Calculated properties

Mg2HgMnTe4 in P3m1 was studied in LDA (VWN) (remark: not the ground state), where its magnetic moment equals 0.62 μB/atom.
MnCoB2 in Pmc21 (at 6 GPa) was studied in HSE (remark: doubtful: the cell isn't fully relaxed), where its magnetic moment equals 1.16 μB/atom. When Co0.5Mn0.5B (alloy, Pnma) at ambient pressure is measured, the saturation moment per atom is 0.4245 μB (VSM).
Within PBEsol+D3, HgGa4As4S in R3m (remark: doubtful: it includes the strain energy of another functional's geometry) is found to have a heat of formation of -0.36 eV per atom.
C10H2I2O2S2 in P21/c was studied in r²SCAN+D3(BJ), where its V/N equals 16.2 A^3/atom. Experiment gives C10H2I2O2S2 (P21/c) a volume of 16.37 Å³/atom (93 K, diffraction).
δ-Al3Ni2 was studied in rSCAN, where its average DOS within approximately ±0.2 eV of the Fermi level equals 0.239 states/eV per atom.
Mg3Y2CuAu in P1 was studied in GGA-PBEsol, where its average DOS within approximately ±0.4 eV of the Fermi level equals 0.622 states/eV per atom and its ΔE relative to the Amm2 configuration equals 0.809 meV per atom.
MgNi2Zn3Si2 in P3m1 was studied in OFR2, where its average DOS within approximately ±0.2 eV of the Fermi level equals 0.328 states/eV per atom.
Within PET-OMat-S (machine-learned potential), MnFe2CoNi in Fmm2 (remark: without LO-TO splitting) is found to have a top zone-centre optical mode of 290 cm⁻¹.
Within PET-OMat-S (machine-learned potential), Fe2Rh5Pt in I4/mmm (-1.5% biaxial strain in the (001) plane) is found to have a strain energy per atom of -1.303 meV per atom and a mean in-plane normal stress in the tension-positive convention of -1.103 GPa.
Ta2Zn in Fmmm (+1% uniaxial strain along [010]) was studied in r²SCAN, where its unit cell dimension a equals 3.537 Å, its unit-cell parameter b equals 4.358 Å, its c-axis lattice parameter equals 13.16 Å, its density equals 13.99 g/cm^3, its mean nearest-neighbor separation equals 2.786 Å and its shortest Ta nearest-neighbour distance equals 2.786 Å.
WIr2Ga in P4/mmm was studied in vdW-DF-cx, where its average DOS within approximately ±0.2 eV of the Fermi level equals 0.377 states/eV per atom and its average Fermi velocity equals 6.952 10⁵ m/s.
Within MS2, boron subarsenide (B6As) is found to have a calculated Eg (direct) of 3.232 eV. In the lab, B6As (R-3m) shows a smallest direct gap of 3.46 eV (film, room-temperature spectroscopic ellipsometry).